YSc₂InN₄ in Pmmm was studied in PET-OMAD-S (machine-learned potential), where its K0 equals 184 GPa.
Within DFT (PBEsol), Ag₂PbO₂ in C2/c (ε_biax = +2.4% in the (010) plane, all other strains zero) is found to have a strain energy of 8.648 meV/atom and an average in-plane stress (σxx + σyy)/2 (tensile > 0) of 3.201 GPa.
Within r2SCAN meta-GGA, Ca₂V₂O₇ in P-1 (under uniaxial strain of +3% in the [010] direction) is found to have a strain energy of 4.304 meV/atom and a uniaxial stress σ (positive in tension) of 3.460 GPa.
tetragonal scheelite LuNbO₄ (-0.5% isotropic strain within the (001) plane) was studied in r2SCAN meta-GGA, where its calculated Eg^dir equals 4.308 eV.
Within CHGNet 0.3.0 (machine-learned potential), c-BN (under uniaxial strain of +2.4% in the [111] direction) is found to have an average volume per atom of 6 Å³/atom. When unstrained BN (F-43m) is measured, the volume is 5.91 Å³/atom (diffraction).
ZrTiSnTe6 in P3m1 was studied in r²SCAN+D3(BJ), where its DOS within ~0.2 eV of EF equals 0.341 states/eV per atom.
Within DFT (PBEsol), Cs6Ag3AuI2 in I4mm is found to have a hole conductivity effective mass (directional harmonic mean) of 0.201 m_0, a polycrystalline shear modulus in the Voigt-Reuss-Hill approximation of 6.85 GPa, an E_Hill of 17.05 GPa, a Γ-point frequency of the computational cell's topmost phonon branch of 74.74 cm^-1, a mixing enthalpy with respect to P4/mmm Cs₃Au₂I and P4/mmm Cs₃Ag₂I of 1.277 meV/atom and a Voigt-Reuss-Hill Poisson ratio ν_VRH of 0.244.
YCo₂Ge₂ in I4/mmm (-1.5% isotropic strain within the (001) plane) was studied in r2SCAN meta-GGA, where its lattice strain perpendicular to the (001) planes equals 1.353 %.
CdZnSSe in P-4m2 was studied in RS-DDH+SOC, where its calculated Eg^dir equals 2.091 eV. Experiment gives Cd0.5Zn0.5S0.5Se0.5 (wurtzite, P63mc) a band gap of 2.43 eV (film, 300 K, optical transmission).
Sc3Zr in Pm-3m was studied in SOGGA, where its average volume per atom equals 23 Å³/atom.
ZrTaSnSe6 in P3m1 was studied in r2SCAN meta-GGA (remark: doubtful: it includes the strain energy of another functional's geometry), where its ΔHf equals -0.9 eV/atom.
SnHgS₂ in R3m was studied in WC, where its calculated Eg^dir equals 0.664 eV.